Computed values

DFT (PBE) run on TaSbO5 (No. 9) (remark: doubtful) finished: directionally averaged hole effective mass (harmonic mean) = 3.457 m_0
PET-MAD-S 1.6 (machine-learned potential) run on ordered Ta0.5Nb0.5As0.5P0.5 (No. 7) (remark: without LO-TO splitting) finished: maximum zone-center phonon frequency (no LO-TO splitting) = 356 cm⁻¹
DFT-LDA run on rutile GeO2 (P42/mnm), (001) surface, 5.8 Å film finished: surface energy = 1.59 J/m2
r2SCAN meta-GGA run on Os4Cd3Si3 (C2/m), (100) surface, 21.0 Å film finished: density of states N(E) averaged over approximately EF ± 0.2 eV = 0.682 states/eV per atom
r2SCAN meta-GGA run on MoN(10-10) slab (No. 194), 12.4-Å-thick slab finished: density of states N(E) averaged over approximately EF ± 0.2 eV = 0.496 states/eV per atom
r2SCAN meta-GGA run on Si4C3Ge (Amm2), Sb substituting for Ge, 1 in 4 finished: ΔE_sub = 2.02 eV
DFT (PBEsol) run on NaMnSb (No. 129) (remark: not the ground state) finished: atomic volume = 23.0 A^3/atom
DFT (PBEsol) run on Nb2HfO6 (P42/mnm), (001) surface, 17.9 Å film (remark: doubtful: the cells may differ in a second way, such as a distortion that only some of them made, so their differences needn't come from the stated change) finished: ionization potential = 4.12 eV
r2SCAN meta-GGA run on SnO, neutral vacant tin site in a sheet, 36-site supercell finished: calculated largest gap near EF = 3.266 eV, calculated HOMO-LUMO gap = 0.000 eV
r2SCAN meta-GGA run on RuCoSi2(001) slab (No. 4), 13.7-Å-thick slab finished: total magnetic moment per atom = 0.16 μB/atom
PW91 run on In2NP(11-20) slab (No. 156), 5.8-Å-thick slab finished: E_vac − E_CBM = 4.55 eV
DFT (PBE) run on 4H-Ge(0001) slab (No. 194), 20.0-Å-thick slab passivated with hydrogen finished: distance between the slab's top and bottom atomic planes, not counting H = 17.37 Å, minimum interatomic distance excluding H atoms = 2.480 Å
r2SCAN meta-GGA run on YB2C2 (No. 127) finished: C33 = 229.9 GPa, C44 = 91.26 GPa, ν_VRH = 0.214, aggregate compressional wave velocity VP = 9.026 km/s, transverse acoustic velocity vT in polycrystalline form = 5.442 km/s, Debye temperature derived from elastic moduli = 825.7 K [measured: Debye temperature 680 K (polycrystal, calorimetric, T^3 term of the heat capacity)]
SevenNet-l3i5 (machine-learned potential) run on HfO2 (Pca21) finished: atomic volume = 11.3 A^3/atom [measured: HfO2 (P21/c): volume 11.53 Å³/atom (diffraction)]
optB88-vdW run on LiGaS2(110) slab (No. 122), 8.0-Å-thick slab finished: ionization potential = 6.40 eV
rVV10 run on MoSeTe (No. 186), nanosheet, 4-layer finished: calculated bandgap energy = 0.00 eV